Computed values

| compound | symmetry | system | method | remark | result | experiment |
|---|---|---|---|---|---|---|
| monoclinic Cu2 O8 Ti3 | #12 | - | r2SCAN+U | - | magnetic moment per atom 0.00 μB/atom | - |
| Ba2Sr2Ni8V7MoO32 | P1 | - | r2SCAN+U | - | shear modulus G 49 GPa; tensile modulus 127 GPa | - |
| orthorhombic Al1 As3 In2 | #36 | - | DD-RSH-CAM with spin-orbit coupling | - | theoretical E_g^dir − E_g (DD-RSH-CAM) 0.00 eV | - |
| Tl2Cd27Be6S35 | P1 | - | r2SCANh | - | density ρ 4.72 g/cm³ | - |
| monoclinic Ag1 Ca1 Hg1 La1 O4 | #10 | - | DFT-HSE06 | - | theoretical band-gap energy 3.69 eV | - |
| monoclinic As2 Ga3 In3 Se6 | #6 | - | r2SCAN+rVV10 | - | shear modulus G 20 GPa; tensile modulus 52 GPa | - |
| monoclinic In15 Pb1 S16 Se8 | #6 | - | HSEsol | - | theoretical fundamental gap including spin–orbit effects 1.22 eV; density ρ 4.19 g/cm³; energy relative to the most stable decomposition products 74 meV/atom | - |
| Co3Sc2Si3O12 | Ia-3d | neutral O vacancy, O-rich | r2SCAN+U | - | defect formation energy 5.74 eV | - |
| tetragonal La5 Rh1 S4 | #87 | - | DFT-r2SCAN | - | shear modulus G 31 GPa; tensile modulus 82 GPa | - |
| paramelaconite (Cu4O3) | - | - | DFT-r2SCAN | - | density ρ 6.06 g/cm³; energy relative to the most stable decomposition products 13 meV/atom; energy of cohesion 4.09 eV atom⁻¹ | density = 6.04 g/cm³ (paramelaconite, tetragonal) |
| monoclinic praseodymium aluminate | #14 | no spin | DFT-r2SCAN | - | average volume per atom 13.5 Å³ per atom | PrAlO3 (R-3c): volume = 10.78 Å³/atom (diffraction) |
| Hg2P2Se6 | C2/m | - | DFT-HSE06 | - | theoretical band-gap energy 1.73 eV | - |
| PdZrO4 | P2/c | - | DFT-HSE06 | - | theoretical band-gap energy 2.07 eV | - |
| monoclinic As6 In8 Te3 | #8 | - | r2SCAN+rVV10 | - | magnetic moment per atom 0.00 μB/atom | - |
| cubic As11 Ga12 Rb1 | #223 | - | r2SCAN+rVV10 | - | ΔH_f -0.29 eV atom⁻¹ | - |
| ScNiC2 | Amm2 | (111) surface | the study of adsorption in HSE06 (starting from r2SCAN's structures) | - | hydrogen adsorption energy calculated with the HSE06 hybrid functional -1.49 eV | - |
| cubic Ir1 Te3 | #204 | - | r2SCAN+rVV10 | - | magnetic moment per atom 0.00 μB/atom | - |
| monoclinic Bi3 S6 Sb1 | #6 | - | r2SCAN+rVV10 | - | ΔH_f -0.39 eV atom⁻¹ | - |
| Lu3AlN | Pm-3m | interstitial He | DFT-r2SCAN | - | binding energy E_b of one inserted He atom -2.60 eV; partial atomic volume of a single added He atom 6.7 Å3; change in the cell's net magnetic moment due to a single helium interstitial 0.00 μ_B | - |
| trigonal Al2 Pt3 Si4(0001) surface | #164 | - | DFT-r2SCAN | - | specific surface energy 0.82 J/m² | - |
| AgV2O6 | P-1 | - | r2SCAN+U+rVV10 | - | site magnetic moment (max.) 0.43 μ_B; J_s 0.00 T; lowest energy among non-FM spin configurations, referenced to FM -23 meV per magnetic atom | - |
| cubic Co1 Mg3 O4 | #217 | - | r2SCAN+U | the magnetic order is undecided | magnetic moment per atom 0.38 μB/atom | - |
| orthorhombic Ga1 In1 Ta4 Te4 | #55 | - | DFT-r2SCAN | - | density ρ 8.69 g/cm³; energy relative to the most stable decomposition products 28 meV/atom; energy of cohesion 4.99 eV atom⁻¹; density of states at the Fermi level 0.28 per eV per atom | - |
| tetragonal Ni1 Pd2 Sc3 | #123 | - | DFT-r2SCAN | - | K_0 119 GPa | - |